Computed values

DFT-r2SCAN run on chalcopyrite zinc silicon nitride finished: bulk modulus B0 = 217 GPa
r2SCAN+D4 run on LiTa2S6 [P-31m] finished: bulk modulus B0 = 35 GPa
DFT-r2SCAN run on orthorhombic NbMoGe2Sb2 [#51] finished: bulk modulus B0 = 135 GPa
DFT-r2SCAN run on half-Heusler MgCuBi [#216] finished: bulk modulus B0 = 64 GPa
DFT-r2SCAN run on monoclinic Na2Dy2Cu4Sc2S9 [#12] finished: bulk modulus B0 = 62 GPa
r2SCAN+rVV10 run on orthorhombic LuBiO4 [#65] finished: bulk modulus B0 = 163 GPa
r2SCAN+rVV10 run on Ga12SbAs2P9 [Cm] finished: bulk modulus B0 = 83 GPa
r2SCAN+rVV10 run on rhombohedral ordered K0.5Li0.5ScTe2 [#166] finished: bulk modulus B0 = 37 GPa
r2SCAN+rVV10 run on chalcopyrite ZnSiP2 [I-42d] finished: bulk modulus B0 = 96 GPa [measured: bulk modulus = 97.5 GPa (powder)]
r2SCAN+rVV10 run on Cr2Hf2VReO16 [P-1] finished: bulk modulus B0 = 32 GPa
r2SCAN+rVV10 run on orthorhombic IrAsSe [#31] finished: bulk modulus B0 = 165 GPa
DFT-r2SCAN run on tetragonal TlLa2O2 [#139] finished: bulk modulus B0 = 56 GPa